Compound & Space group & lab value & Method & Average volume per atom [Å³/atom] \\
\hline
Heusler Pd2ZrSn & - & - & HSE06 hybrid DFT & 17.8 \\
sulvanite Cu3NbSe4 & P-43m & - & B3LYP & 25.3 \\
aluminium oxide hydroxide & Pmn21, orthorhombic & volume = 7.05 Å³/atom (diffraction) & RPBE & 7.5 \\
disilicon dinitride oxide & Cmc21, orthorhombic & volume = 11.70 Å³/atom (diffraction) & PBEsol, at 300 K with vibrations, on the crystal relaxed again in that & 12.1 \\
wurtzite-stannite Li2CdGeS4 & - & volume = 21.10 Å³/atom (296 K, diffraction) & MS2 & 21.1 \\
LiBa4Ga5Se12 & P-421c, tetragonal & volume = 27.35 Å³/atom (93 K, diffraction) & LAK & 29.2 \\
Y3Ga5O12 & Ia-3d & volume = 11.55 Å³/atom (diffraction) & r2SCANh & 11.5 \\
RbCuZrSe3 & Cmcm & - & r2SCANh & 25.5 \\
wakefieldite-(Nd) (neodymium orthovanadate) & - & volume = 14.39 Å³/atom (diffraction) & DFT (PBEsol) & 14.3 \\
L12 CrPt3 & Pm-3m, cubic & volume = 14.52 Å³/atom (diffraction) & vdW-DF-cx & 14.5 \\
Ba5Nb4O15 & P-3m1, trigonal & volume = 14.28 Å³/atom (298 K, diffraction) & HSEsol & 13.9 \\
marcasite-type ruthenium diantimonide & - & volume = 21.05 Å³/atom (diffraction) & RPBE & 22.3 \\
YAG (yttrium aluminium garnet) & - & volume = 10.83 Å³/atom (diffraction) & DFT (PBEsol) & 10.8 \\
cubic perovskite strontium metagermanate & - & SrGeO3 (C2/c): volume = 15.91 Å³/atom (293 K, diffraction) & r2SCAN+rVV10 & 10.9 \\
zirconium trisulphide & P21/m, monoclinic & - & r2SCAN meta-GGA & 21.7 \\
omega-tungsten diboride & - & volume = 8.91 Å³/atom (diffraction) & PBE+D3 & 9.0 \\
MoSi2-type OsAl2 & - & - & PET-MAD (a learned potential that was trained on r2SCAN), at its own relaxed structure and not DFT's & 13.9 \\
La5Si3 & I4/mcm, tetragonal & volume = 28.05 Å³/atom (diffraction) & HSE06 hybrid DFT & 28.2 \\
gurimite (barium orthovanadate) & - & volume = 15.70 Å³/atom (diffraction) & rVV10 & 16.1 \\
BaFe2Se3 & Pnma & volume = 25.21 Å³/atom (300 K, diffraction) & MS2 & 24.9 \\
Mn5Si3-type Y5Si3 & - & - & BLYP & 25.6 \\
KSi2P3 & C2/c & volume = 22.44 Å³/atom (296 K, diffraction) & vdW-DF3-opt2 & 22.3 \\
beta-iron monoboride & - & volume = 8.23 Å³/atom (300 K, diffraction) & r2SCAN0 & 8.9 \\
Na2SiO3 & Cmc21 & volume = 12.58 Å³/atom (diffraction) & SCAN & 12.5 \\
Ba2HgS5 & Pnma, orthorhombic & volume = 27.67 Å³/atom (293 K, diffraction) & DFT-LDA & 25.6 \\
alpha-AgGaO2 & R-3m & AgGaO2 (Pna21): volume = 13.59 Å³/atom (293 K, diffraction) & B3LYP & 12.4 \\
cubic calcium difluoride & - & volume = 13.59 Å³/atom (diffraction) & DFT (PBE) & 13.9 \\
gadolinium ferrite & Pnma, orthorhombic & volume = 11.50 Å³/atom (diffraction) & PBE+U & 11.8 \\
Tl2S & R3 & volume = 28.71 Å³/atom (diffraction) & r2SCAN0 & 31.0 \\
BiTaO4 & Pnna & volume = 13.72 Å³/atom (diffraction) & SCAN & 13.8 \\
AlB2-type yttrium diboride & - & volume = 11.98 Å³/atom (diffraction) & HSEsol & 11.8 \\
trimagnesium diantimonide & P-3m1, trigonal & volume = 26.18 Å³/atom (diffraction) & HSE06+D3 & 24.5 \\